First-principles data

compound & space group & system & method & remark & highest-frequency Γ mode without LO–TO splitting [cm⁻¹] & measured \\
\hline
rhombohedral MgO (magnesium oxide) & R3m, No. 160 & - & DFT (PBEsol) & without LO-TO splitting & 636 & MgO (rocksalt, Fm-3m): highest zone-centre phonon = 396 cm⁻¹ (single crystal, 300 K, infrared spectroscopic ellipsometry) \\
CuSbAs2 & I-42d & - & MACE-MPA-0 (machine-learned potential) & without LO-TO splitting & 227 & - \\
cubic BaY₂O₄ (barium yttrium oxide) & Fd3̄m, No. 227 & (110) biaxial strain, ε = +0.75% & r2SCAN meta-GGA & without LO-TO splitting & 560 & - \\
monoclinic Cu₈NbTaTi₂ & C2/m, No. 12 & - & DFT (PBEsol) & without LO-TO splitting & 310 & - \\
rhombohedral In₃Sc₄N₇ & R3m, No. 160 & -3% [0001] uniaxial strain & r2SCAN meta-GGA & without LO-TO splitting & 652 & - \\
LuH2Se2Cl & P21/m & - & r2SCAN meta-GGA & without LO-TO splitting & 2395 & - \\
rhombohedral AlTi₂C & R3̄m, No. 166 & - & PET-OMat-S (machine-learned potential) & without LO-TO splitting & 652 & - \\
orthorhombic RhV & Cmmm, No. 65 & - & r2SCAN meta-GGA & without LO-TO splitting & 330 & - \\